GGA-PBE predicts that LuInSi2O7 (space group #5) has a lattice constant a of 6.772 Å, a lattice constant b of 8.845 Å, a lattice constant c of 4.776 Å, a density of 5.439 g/cm³, a mean distance to the nearest neighbour of 1.750 Å and a β of the conventional cell of 102.2 °.
GGA-PBEsol predicts that MnP-type PtGe (space group Pnma) (-0.8% biaxial strain in the (001) plane) has a volume of 16 Å³/atom. As measured, unstrained PtGe (Pnma) has a volume of 16.08 Å³/atom (diffraction).
PBE+U gives MgFeF4 (space group Cmmm) (-0.75% uniaxial strain along [001]) a volume of 12 Å³/atom.
PET-OMat-S (machine-learned potential) gives RbCs3BrICl2 (space group #123) a volume of 49 Å³/atom.
GFN1-xTB (tight binding) gives Ga5P4Sb (space group #82) an elastic constant C44 of 44.96 GPa, a Poisson's ratio (Hill average) of 0.277, a Vickers hardness (empirical estimate) of 5.281 GPa, a longitudinal speed of sound in a polycrystal of 5.203 km/s, a transverse speed of sound in a polycrystal of 2.889 km/s and an elastic Debye temperature of 334.2 K.
GGA-PBEsol gives α-LiFeO2-type lithium indate ((001)-plane biaxial strain: +3.6%) a volume of 11 Å³/atom.
rev-vdW-DF2 gives SnGeSSe (space group #11) ((001)-plane biaxial strain: -1%) a lattice constant a of 4.251 Å, a lattice constant b of 3.942 Å, a lattice constant c of 11.33 Å, a density of 5.290 g/cm³, a mean distance to the nearest neighbour of 2.558 Å and a shortest distance from Ge to its first shell of neighbours of 2.454 Å.
DFT-LDA predicts that Ag2Cu2PF (space group #99) (under 20 GPa pressure) has a lattice constant a of 3.569 Å, a lattice constant c of 5.617 Å, a density of 9.117 g/cm³, a mean distance to the nearest neighbour of 2.254 Å, a shortest distance from F to its first shell of neighbours of 2.228 Å and a longest distance from F to its first shell of neighbours of 2.303 Å.
HSE06 hybrid DFT gives Bi2RuFeO6 (space group #146) (remark: doubtful) a theoretical band gap of 0.0 eV.
GGA-PBEsol gives Pb3Ti2SnO9 (space group #6) ((001)-plane biaxial strain: +1.5%) a volume of 13 Å³/atom.
GGA-PBE predicts that a 2D sheet of In3GaTe4 (under an in-plane biaxial strain of -1.5%) has a mean distance to the nearest neighbour of 2.749 Å, a height between the outermost atoms of 5.635 Å, a shortest distance from In to its first shell of neighbours of 2.658 Å and a longest distance from In to its first shell of neighbours of 2.874 Å.
PET-OMAD-S (machine-learned potential) gives Sn2GeSi7 (space group R3m) an energy of formation of 0.1 eV/atom.